{"formula": "Cs2Sr8Si3S5", "sg": "Fmm2, #42", "xc": "MACE-MPA-0 (machine-learned potential)", "remark": "without LO-TO splitting", "highest optical phonon frequency at Γ [cm-1]": 366}
{"formula": "Ga5AlP3As3", "sg": "Cm, #8", "case": "ε = +2% along [100], all other strain components zero", "xc": "DFT-PBEsol", "calculated energy band gap [eV]": 0.90}
{"formula": "InAlS3", "sg": "P6_3/mmc, #194", "xc": "DFT (LDA)", "formation energy [eV atom⁻¹]": -0.87}
{"formula": "TaCuAl10", "sg": "R-3, #148", "case": "under uniaxial strain of +1% in the [0001] direction", "xc": "DFT-PBEsol", "average Poisson strain [%]": -0.368}
{"formula": "zinc-blende AlAs", "sg": "F-43m", "xc": "WC", "volume [Å³/atom]": 22.9, "experiment": "volume 22.67 Å³/atom (diffraction)"}
{"formula": "zincblende cadmium(II) sulfide", "case": "under biaxial strain of -3% in the (001) plane, other dimensions fixed", "xc": "Stillinger-Weber (force field)", "energy relative to the unstrained structure [meV/atom]": 21.37, "average in-plane normal stress (+ tensile, − compressive) [GPa]": -4.860}
{"formula": "YScNb2O8", "sg": "P2, #3", "case": "under biaxial strain of +1.5% in the (001) plane, other dimensions fixed", "xc": "DFT-PBEsol", "effective mass of electrons [m₀]": 2.70}
{"formula": "Ag3Zn3CdSn", "sg": "Pmm2, #25", "xc": "DFT-PBEsol", "remark": "doubtful", "density of states N(E) averaged over approximately E_F ± 0.2 eV [states/eV per atom]": 0.277}
{"formula": "B2 CoTi", "sg": "Pm-3m", "xc": "DFT-PBE", "net magnetic moment μ [μ_B/atom]": 0.44}
{"formula": "Ge2BiSb3Te8", "sg": "Cm", "case": "+1.5% uniaxial strain along [010]", "xc": "DFT-PBEsol", "longest Sb–X distance (X = first-shell neighbor) [Å]": 3.250, "average Poisson strain [%]": -0.471}
{"formula": "Mn2SeTe", "sg": "P-6m2, #187", "xc": "TPSS", "remark": "doubtful", "density of states N(E) averaged over approximately E_F ± 0.2 eV [states/eV per atom]": 0.047}
{"formula": "Ge2SiN4", "sg": "I-42d, #122", "case": "under uniaxial strain of -3% in the [100] direction", "xc": "DFT-PBE", "unit cell dimension c [Å]": 6.727, "volumetric mass density [g cm⁻³]": 5.015, "mean NN distance [Å]": 1.780, "shortest bond length from Ge to its first coordination sphere [Å]": 1.857, "longest Ge–X distance (X = first-shell neighbor) [Å]": 1.862, "average Poisson strain [%]": 1.038}
{"formula": "nickel diiodide (NiI2)", "case": "sheet", "xc": "SCAN", "remark": "not the ground state", "net magnetic moment μ [μ_B/atom]": 0.67}
{"formula": "Al4TeSeS2", "sg": "P3m1, #156", "xc": "optB86b-vdW", "volume [Å³/atom]": 24.8}
{"formula": "ZnGeN2", "sg": "R3m", "case": "+1.5% shear strain between [11-20] and [1-100]", "xc": "revPBE+D3(BJ)", "min. optical phonon freq. at Γ (imag. as negative) [cm-1]": 116.3}
{"formula": "NbAl5", "sg": "P6_322, #182", "case": "under uniaxial strain of -0.8% in the [0001] direction", "xc": "DFT-PBE", "lattice parameter along the a axis [Å]": 5.022, "unit cell dimension c [Å]": 8.978, "volumetric mass density [g cm⁻³]": 3.858, "mean NN distance [Å]": 2.797, "shortest bond length from Al to its first coordination sphere [Å]": 2.794, "longest Al–X distance (X = first-shell neighbor) [Å]": 2.934}
{"formula": "SiGe7", "sg": "Amm2, #38", "xc": "Tersoff (force field)", "remark": "without LO-TO splitting", "highest optical phonon frequency at Γ [cm-1]": 419}
{"formula": "BaMgF2Cl2", "sg": "R-3m, #166", "xc": "DFT-PBE", "effective mass of electrons [m₀]": 0.87}
{"formula": "Sr2HfTiO6", "sg": "Amm2, #38", "case": "under uniaxial strain of -1.2% in the [100] direction", "xc": "DFT-r2SCAN", "volume [Å³/atom]": 13.0}
{"formula": "In2SeS", "sg": "P-6m2, #187", "case": "P-6m2-ordered, unlike-pair fraction 0%", "xc": "DFT (LDA)", "remark": "doubtful: it includes the strain energy of another functional's geometry", "energy measured from that of the P-6m2 ordering with an unlike-pair fraction of 33% [meV/atom]": -0.619}
{"formula": "In6Se5S", "case": "sheet", "xc": "DFT-PBEsol", "remark": "doubtful", "direction-averaged hole mass m_h (harmonic mean) [m₀]": 4.019}
{"formula": "corundum-type Mg4Ta2O9", "sg": "P-3c1, #165", "xc": "DFT-PBEsol", "remark": "without LO-TO splitting", "highest optical phonon frequency at Γ [cm-1]": 804, "experiment": "highest zone-centre phonon 823 cm⁻¹ (powder, 84 K, Raman scattering)"}
{"formula": "Pd3Cu", "sg": "I4/mmm, #139", "xc": "AM05", "calculated energy band gap [eV]": 0.00}
{"formula": "Ru3RhN", "sg": "Pm-3m, #221", "xc": "DFT (LDA)", "remark": "doubtful", "density of states N(E) averaged over approximately E_F ± 0.2 eV [states/eV per atom]": 0.956}
{"formula": "A15 niobium stannide", "sg": "Pm-3n, #223", "xc": "DFT-PBE", "density of states N(E) averaged over approximately E_F ± 0.2 eV [states/eV per atom]": 1.449}
{"formula": "vacancy-ordered double perovskite cesium hexachlorostannate(IV)", "sg": "Fm-3m, #225", "case": "with the lattice vectors of Tl2SnCl6", "xc": "optB88-vdW", "effective mass of electrons [m₀]": 0.41}
{"formula": "TaNbCN", "sg": "Cm", "case": "-2.4% uniaxial strain along [100]", "xc": "DFT-PBE", "longest Nb–X distance (X = first-shell neighbor) [Å]": 2.284, "average Poisson strain [%]": 0.711}
{"formula": "In4NPAs2", "sg": "P-42m, #111", "case": "at p = 0.5 GPa", "xc": "GFN1-xTB (tight binding)", "volume [Å³/atom]": 24.2}
{"formula": "Fe5Co", "sg": "P-3m1, #164", "xc": "DFT-PBEsol", "remark": "doubtful", "density of states N(E) averaged over approximately E_F ± 0.2 eV [states/eV per atom]": 1.466, "spin polarization ratio near the Fermi energy [%]": -4.73, "highest spin magnetic moment among all atomic sites [Bohr magnetons]": 2.083}
{"formula": "MgCd7S6Se2", "sg": "P3m1, #156", "xc": "PET-MAD-S 1.6 (machine-learned potential)", "polycrystalline shear modulus in the Voigt-Reuss-Hill approximation [GPa]": 15.49, "Hill-averaged Young's modulus [GPa]": 42.63, "elastic constant C11 [GPa]": 79.55, "elastic constant C12 [GPa]": 50.12, "elastic constant C13 [GPa]": 41.90, "elastic constant C33 [GPa]": 87.74}
{"formula": "K2HgAs", "sg": "P6_3/mmc, #194", "case": "+1% equibiaxial strain in (10-10)", "xc": "DFT-PBEsol", "calculated energy band gap [eV]": 0.00}
{"formula": "β-trisilicon tetranitride", "case": "-0.8% equibiaxial strain in (0001)", "xc": "DFT-r2SCAN", "min. optical phonon freq. at Γ (imag. as negative) [cm-1]": 179.9, "direction-averaged optical dielectric constant": 3.992, "experiment": "unstrained Si3N4 (P63/m): electronic permittivity 4"}